First-principles data

Ca3YS4 [Pmmm] by DFT-r2SCAN => wavelength of the reflectance dip 650 nm, reflectance at the dip minimum 2 %
CaAsN [P21/m] by DFT-r2SCAN => intensity reflection coefficient at 450 nm 32 %, intensity reflection coefficient at 550 nm 40 %, intensity reflection coefficient at 633 nm 37 %, intensity reflection coefficient at 650 nm 37 %
NaTiO(AsO4) [P21/c] by DFT-r2SCAN => stiffness matrix element C11 117 GPa, stiffness matrix element C12 57.9 GPa, stiffness matrix element C13 46.4 GPa, stiffness matrix element C22 213 GPa, stiffness matrix element C23 58.8 GPa, stiffness matrix element C33 164 GPa
Y2Nb2GeSi [P4mm] by DFT-r2SCAN => real part of the dielectric function at 633 nm 7.5, imaginary part of the dielectric function at 633 nm 19
Pd6GeSb2 [P-62m] by DFT-r2SCAN => optical absorption per unit volume of a small spherical particle in water between 400 and 700 nm 17 μm²/μm³, optical absorption per unit volume of a small spherical particle in water between 700 and 1350 nm 5.2 μm²/μm³
SrBi2Nb2O9 [Cmc21] by DFT-r2SCAN => r2SCAN band gap before spin-orbit correction 2.82 eV; vs measured: band gap = 3.43 eV (powder, UV-visible absorption edge)
GdCo5P3 [Pnma] by DFT-r2SCAN => PDOS(E_F) of gadolinium 5d orbitals per eV per atom of Gd 0.28, PDOS(E_F) of gadolinium 4f orbitals per eV per atom of Gd 0.026, PDOS(E_F) of cobalt 3d orbitals per eV per atom of Co 0.50, PDOS(E_F) of phosphorus 3p orbitals per eV per atom of P 0.13
La2Te5O13 [P-1] by r2SCAN+rVV10 => electron occupation of the 5p subshell per tellurium atom 1.9, occupied Te 5p band centre relative to the VBM -4.00 eV, electron occupation of the 2p subshell per oxygen atom 4.9, occupied O 2p band centre relative to the VBM -2.37 eV
NaIn3Cl4 [Pmn21] by r2SCAN+rVV10 => E_hull 107 meV per atom, cohesive energy (E_coh) 2.98 eV atom⁻¹, calculated density 3.46 g cm⁻³
Zr2Fe3Cu [P63/mmc] by DFT-r2SCAN => ħω_p (intraband, unscreened) 2.23 eV, smallest principal Drude plasma energy ħω_p 2.13 eV, lowest plasmon frequency 16.57 eV, negative of the ratio of the real to the imaginary part of the permittivity at 633 nm 0.14, percentage of solar radiation absorbed by an opaque slab 37 %, visible light transmittance of a 10 nm film 17 %
Tl2MnUTe4 [P2/m] by r2SCAN+rVV10 => Mn local moment 4.48 μB, U local moment 2.29 μB
CsRbYb2Bi2 [P4mm] by DFT-HSE06 => calculated min. direct gap 1.39 eV, calculated energy gap including spin-orbit interaction 0.89 eV, calculated minimum direct band gap with spin-orbit coupling 0.89 eV
Hf2RhPt5 [Pbam] by DFT-r2SCAN => calculated energy gap including spin-orbit interaction 0.00 eV
Rb4Pd3Br10 [I4/mmm] by r2SCAN+rVV10 => calculated band gap 0.0 eV
Sr2Au4In2Al [I4/mmm] by DFT-r2SCAN => hyperbolic bandwidth 0.00 eV, mean imaginary dielectric constant ε₂ due to interband transitions at wavelengths of 800 to 2500 nm 29
Sc4AgAl3 [Pmmm] by DFT-r2SCAN => DOS at the Fermi level 0.66 per eV per atom